| formula | symmetry | case | functional | remark | formation energy from the elements [eV atom⁻¹] | experimental value |
|---|---|---|---|---|---|---|
| Zn3Tl3AlGa2O12 | Cm | - | WC | doubtful: it includes the strain energy of another functional's geometry | -1.61 | - |
| CaBaHfZrO6 | Pm | - | DFT (PBEsol) | - | -3.41 | - |
| ordered In<sub>0.375</sub>Ga<sub>0.125</sub>Al<sub>0.5</sub>P<sub>0.75</sub>As<sub>0.25</sub> | Pm | - | DFT (PBEsol) | - | -0.36 | - |
| MgPbSeTe | R3m | - | DFT (LDA) | doubtful: it includes the strain energy of another functional's geometry | -0.70 | - |
| ordered Sc<sub>0.5</sub>Al<sub>0.25</sub>In<sub>0.25</sub>N | P2/m | - | DFT (PBEsol) | - | -1.25 | - |
| ordered Hf<sub>0.5</sub>Ti<sub>0.5</sub>GeO<sub>4</sub> | P-1 | - | SCAN | - | -2.69 | - |
| RuCoSi<sub>2</sub> | P2<sub>1</sub> | - | SevenNet-0 (machine-learned potential) | - | -0.63 | - |
| ReAg<sub>2</sub>Cl<sub>6</sub> | R-3 | 2D sheet, thickness 1 layer | DFT (LDA) | doubtful: it includes the strain energy of another functional's geometry | -0.60 | - |
| InGaAlN<sub>3</sub> | P2<sub>1</sub> | - | DFT (PBE) | doubtful: it includes the strain energy of another functional's geometry | -0.54 | - |
| Pb6SSe5 | C2/m | - | DFT (LDA) | doubtful: it includes the strain energy of another functional's geometry | -0.51 | - |
| PbSiN<sub>2</sub> | P3m1 | 2D sheet, thickness 1 layer | PET-OMat-S+D3(BJ) (machine-learned potential) | - | -0.17 | - |
| RuMnO4 | Cmmm | - | DFT (LDA) | doubtful: it includes the strain energy of another functional's geometry | -1.68 | - |
| Li<sub>9</sub>Ge<sub>4</sub> | P6<sub>3</sub>/mmc | - | PW91 | - | -0.38 | - |
| Ti3SiC4 | P-43m | - | DFT (LDA) | doubtful: it includes the strain energy of another functional's geometry | -0.05 | - |
| rock salt BaO | Fm-3m | - | SevenNet-l3i5 (machine-learned potential) | - | -2.51 | formation enthalpy -133.4 kcal/mol, or -2.892 eV/atom (rock-salt, 298 K) |
| Sn<sub>3</sub>Si<sub>4</sub> | R3m | - | DFT (PBEsol) | - | 0.19 | - |
| CsCl-type NiAl | - | - | PW91 | doubtful: it includes the strain energy of another functional's geometry | -0.68 | formation enthalpy -120 kJ/mol (give or take 0.041, by oxide melt solution calorimetry) |
| NbSSe | P6<sub>3</sub>mc | - | PET-MAD-S 1.6 (machine-learned potential) | doubtful: it includes the strain energy of another functional's geometry | -1.09 | - |
| ScAlTaNbO8 | Cm | - | DFT (LDA) | - | -3.41 | - |
| Cu<sub>5</sub>PdP<sub>2</sub>As<sub>2</sub> | Fmm2 | - | DFT (PBEsol) | - | 0.04 | - |
| Cu3Au-type TiZn<sub>3</sub> | - | - | SevenNet-l3i5 (machine-learned potential) | - | -0.22 | - |
| Sc6Y3GaN10 | Amm2 | - | PET-MAD-S 1.6 (machine-learned potential) | - | -1.88 | - |
| ordered GaTe<sub>0.5</sub>Se<sub>0.25</sub>S<sub>0.25</sub> | - | 2D sheet | DFT (PBE) | - | -0.47 | - |
| ordered Ge<sub>0.5</sub>Si<sub>0.5</sub>P | Cm | - | DFT (LDA) | doubtful: it includes the strain energy of another functional's geometry | -0.07 | - |